Calculated properties

[PBEsol] LuScTa2O8 (I-4m2): theoretical smallest direct gap = 3.986 eV
[r2SCAN] Mg3N2 (R-3c): theoretical smallest direct gap = 1.850 eV [experimental value: Mg3N2 (anti-bixbyite, Ia-3): band gap 2.8 eV]
[HSE06] Sc₃InAl₂N₆ (P3̄m1): theoretical smallest direct gap = 3.300 eV
[TASK] LuBiO₂S (P3m1): theoretical smallest direct gap = 3.936 eV
[SCAN+rVV10] SnGeO₄ (I4̄m2), (001) plane strained biaxially by +2%: theoretical smallest direct gap = 2.503 eV
[PBEsol+D3] BeZnS₂ (R3m): theoretical smallest direct gap = 3.112 eV
[PBE0] BeZnTe2 (Pmn21): theoretical smallest direct gap = 3.353 eV
[HSE06] Mg2Cd3S5 (R-3m), +2% biaxial strain in the (10-10) plane, other dimensions held: theoretical smallest direct gap = 2.314 eV
[N12] Rb₃BrI₂ (P3̄m1): theoretical smallest direct gap = 3.766 eV
[HSE06] Mg2Cd5STe6 (R3m), -1.2% biaxial strain in the (0001) plane: theoretical smallest direct gap = 1.256 eV, energy relative to the unstrained cell = 2.203 meV/atom, mean in-plane stress, positive in tension = -0.891 GPa
[DD-PBE0] oxygen (C2/m): theoretical smallest direct gap = 3.074 eV
[HSE06] ScAlN₂ (R3̄m): theoretical smallest direct gap = 3.826 eV
[r2SCAN] Ba₂PdSe (R3̄m): theoretical smallest direct gap = 1.097 eV
[evGW@r2SCAN] Mg₆ZrS₈ (Fm3̄m): theoretical smallest direct gap = 4.065 eV
[optB86b-vdW] paratellurite (tellurium(IV) oxide), (110) plane strained biaxially by -2%: theoretical smallest direct gap = 3.052 eV [experimental value: unstrained TeO2 (alpha-TeO2 (paratellurite), P41212): smallest direct gap 3.79 eV (powder, diffuse reflectance spectroscopy)]
[PBEsol] calcium selenate (I4̄): theoretical smallest direct gap = 4.253 eV
[evGW0@r2SCAN] HgSc₂Se₂Te₂ (C2), at the lattice parameters of HgGa₂Se₂Te₂: theoretical smallest direct gap = 2.622 eV
[HSE06] RbPtO6I (P312), -1.6% biaxial strain in the (11-20) plane: theoretical smallest direct gap = 3.884 eV
[HSE06] LiScIrP (F4̄3m): theoretical smallest direct gap = 0.810 eV
[r2SCAN] TiRhAs (F4̄3m): theoretical smallest direct gap = 2.001 eV
[r2SCAN+D3(BJ)] HfSn4S6Se4 (P3m1), -0.75% biaxial strain in the (0001) plane: theoretical smallest direct gap = 1.395 eV
[PBEsol] Li4CdN2 (R-3m): theoretical smallest direct gap = 1.453 eV
[HSE06] B₂PAs (I4̄2d), (100) in-plane biaxial strain of +1.6%, no out-of-plane cell relaxation: theoretical smallest direct gap = 2.108 eV
[HSE12] Be₂Zn₂TeSe₃ (Pm), (100) plane strained biaxially by +1%: theoretical smallest direct gap = 2.623 eV, energy relative to the unstrained cell = 1.910 meV/atom, mean in-plane stress, positive in tension = 1.421 GPa
[AM05] Ag₂HfCl₆ (R3̄): theoretical smallest direct gap = 3.016 eV
[HSE06] β-PbO2 (P42/mnm): theoretical smallest direct gap = 0.488 eV
[HSE06+D3(BJ)] InSBr (P3m1): theoretical smallest direct gap = 3.327 eV
[PBE0] MgZnS₂ (Pmmn): theoretical smallest direct gap = 3.121 eV
[HSE06] MgZn₃O₄ (P4̄3m), at 4 GPa: theoretical smallest direct gap = 2.993 eV [experimental value: Mg0.25Zn0.75O (alloy, wurtzite, P63mc): band gap 3.8 eV (film, 300 K, optical absorption)]
[PBEsol] RbAuSe₂O₈ (P1̄): theoretical smallest direct gap = 2.167 eV
[PBEsol] rock-salt calcium monotelluride (Fm3̄m), (110) plane strained biaxially by +3%: theoretical smallest direct gap = 2.224 eV
[HSE06] GaAl₂Sb₃ (P31m): theoretical smallest direct gap = 1.153 eV